Computed values

| compound | symmetry | theory | remark | result | experimental value |
|---|---|---|---|---|---|
| HfMo$_{3}$Fe$_{8}$ | P3m1 | DFT (r2SCAN) | - | smallest iron–iron separation d$_{min}$ 2.39 angstrom; closest Mo–Fe contact distance 2.73 angstrom; closest Hf–Fe contact distance 2.85 angstrom | - |
| Ba$_{3}$Pd$_{4}$Sn$_{2}$ | C2/m | DFT (r2SCAN) | - | elastic stiffness constant C$_{46}$ 2.3 GPa | - |
| K$_{2}$SiO$_{2}$(NH$_{2}$)$_{2}$ | P2$_{1}$/c | DFT (r2SCAN) | - | K 3p PDOS per atom integrated over occupied states 6.0; potassium 3p band centre (filled states only, valence band top at zero) -12.02 eV; Si 3p PDOS per atom integrated over occupied states 1.1; silicon 3p band centre (filled states only, valence band top at zero) -3.69 eV; O 2p PDOS per atom integrated over occupied states 5.2; oxygen 2p band centre (filled states only, valence band top at zero) -1.35 eV | - |
| Pt3Ge2 | Cmcm | DFT (r2SCAN) | - | ε$_{2}$ at 3 eV excluding the intraband (Drude) term 14; ε$_{2}$ at 5 eV excluding the intraband (Drude) term 9.3 | - |
| Sr$_{2}$Rh$_{5}$Ga$_{4}$ | Fmmm | DFT (r2SCAN) | metallic, and in good metals electrons carry most of the heat | B/G 2.38; longitudinal sound velocity v$_{L}$ 4.62 km/s; transverse elastic wave velocity v$_{t}$ 2.39 km/s; mean sound speed 2.68 km/s; Debye temperature T$_{D}$ 299 K; theoretical minimum κ$_{L}$ 0.74 W m⁻¹ K⁻¹ | - |
| Gd2Cu2O2SeS | P4mm | DFT (r2SCAN) | - | Curie temperature (Tc) 2.2 K; MFA critical temperature T$_{c}$ 9.4 K; Weiss temperature -25 K; bandwidth of the spin-wave dispersion 0.72 meV | - |
| Y₂RuPdC | No. 123 | DFT (r2SCAN) | - | Y 4d PDOS per atom integrated over occupied states 1.9; occupied Y 4d band center relative to the Fermi level -2.33 eV; Ru 4d PDOS per atom integrated over occupied states 7.1; occupied Ru 4d band center relative to the Fermi level -2.43 eV; Pd 4d PDOS per atom integrated over occupied states 9.3; occupied Pd 4d band center relative to the Fermi level -2.79 eV | - |
| HfMoAs | P$\bar{6}$2m | DFT (r2SCAN) | - | elastic stiffness constant C$_{11}$ 332 GPa; elastic stiffness constant C$_{12}$ 147 GPa; elastic stiffness constant C$_{13}$ 124 GPa; elastic stiffness constant C$_{33}$ 316 GPa; elastic stiffness constant C$_{44}$ 125 GPa | - |
| La$_{2}$Cu$_{4}$SnGe$_{3}$ | P$\bar{4}$m2 | DFT (r2SCAN) | - | ε$_{2}$ at 3 eV excluding the intraband (Drude) term 14; ε$_{2}$ at 5 eV excluding the intraband (Drude) term 7.9 | - |
| SrCoIrO6 | P312 | r²SCAN+U | - | N(E$_{F}$) 0.25 per eV per atom | - |
| tetragonal CsAuI$_{3}$ perovskite | - | r²SCAN+rVV10 | - | effective mass of electrons in the (001) plane 0.13 m0 | - |
| NiTe$_{2}$ | Pa$\bar{3}$ | DFT (r2SCAN) | - | shear elastic modulus 45.2 GPa; modulus of elasticity 104 GPa; Poisson ratio 0.15; density 7.70 g/cm3; bulk modulus (K) 50.1 GPa; universal elastic anisotropy (A$_{U}$) 0.00 | NiTe2 (P-3m1): bulk modulus = 53.3 GPa (synchrotron powder XRD at room temperature); NiTe2 (hexagonal, P-3m1): density = 7.575 g/cm³ (300 K) |
| InGa2Sn2 | P4/mbm | DFT (r2SCAN) | - | absolute value of the nuclear quadrupole coupling constant of gallium 10.3 MHz; max. NQR freq. (Ga) 5.21 MHz; zz component of the Sn electric-field-gradient tensor in its principal axis system 6.58 ×10²¹ V/m²; η$_{Q}$(Sn) 0.33 | - |
| NaLaScSbO6 | Pc | DFT (r2SCAN) | - | theoretical spin-orbit-corrected direct band-gap energy 4.56 eV | - |
| CsTlB$_{2}$Cl$_{8}$ | R$\bar{3}$ | r²SCAN+rVV10 | - | Cl 3p PDOS per atom integrated over occupied states 5.3; chlorine 3p band centre (filled states only, valence band top at zero) -1.86 eV | - |
| Ba2AgSb | Amm2 | r²SCAN+rVV10 | - | ħω_p 0.74 eV; root-mean-square Fermi velocity 3.54 ×10⁵ m/s; ρ$_{0}$ × λ 338 ×10⁻¹⁶ Ω m²; smallest principal plasma frequency 0.52 eV; ħω_p (max) 1.04 eV; resistivity × MFP along the best axis 187 ×10⁻¹⁶ Ω m² | - |